Q: What does r²SCAN give for Li2O (space group Fm-3m) (+4.5% strain applied along the [001] axis)?
A: The E_strained − E_unstrained is 10.49 meV atom⁻¹ and the σ (uniaxial, tension positive) is 9.282 GPa.

Q: What does WC give for MgZnO2 (space group P-6m2) (+2% biaxial strain in the (10-10) plane)?
A: The calculated E_gap is 1.21 eV.
Experimentally, MgZnO2 (alloy, P63mc) has a band gap of 4.5 eV (film).

Q: What does HSE give for ScTi2B4 (space group Immm)?
A: The mean density of states in a window of roughly ±0.2 eV centred on EF is 0.319 states/eV per atom.

Q: What does GGA-PBEsol give for CoNiCu (space group P4mm)?
A: The mean density of states in a window of roughly ±0.2 eV centred on EF is 1.061 states/eV per atom, the near-EF spin polarization is -64.44 %, the Voigt–Reuss–Hill shear modulus is 88.53 GPa, the Hill-averaged Young's modulus is 232.8 GPa, the elastic stiffness constant C11 is 366.7 GPa and the elastic stiffness constant C12 is 102.4 GPa.

Q: What does HISS give for ZrLiSi (space group P-6m2)?
A: The mean density of states in a window of roughly ±0.2 eV centred on EF is 0.399 states/eV per atom, the Fermi-surface average of vF is 3.936 10⁵ m/s, the Voigt–Reuss–Hill shear modulus is 87.69 GPa, the Hill-averaged Young's modulus is 208.2 GPa, the elastic stiffness constant C11 is 222.6 GPa and the elastic stiffness constant C12 is 36.88 GPa.

Q: What does r²SCAN+rVV10 give for VMo2CrO6 (space group R3) (at 6 GPa)?
A: The mean density of states in a window of roughly ±0.2 eV centred on EF is 0.420 states/eV per atom.

Q: What does r²SCAN+rVV10 give for Li2PdO2 (space group Immm)?
A: The mean atomic volume is 10.2 Å^3/atom.
When it is measured, the volume is 10.41 Å³/atom (diffraction).

Q: What does GGA-PBEsol give for NiAgIn4 (space group P4/mmm) (pressure: 1.5 GPa)?
A: The mean density of states in a window of roughly ±0.2 eV centred on EF is 0.365 states/eV per atom.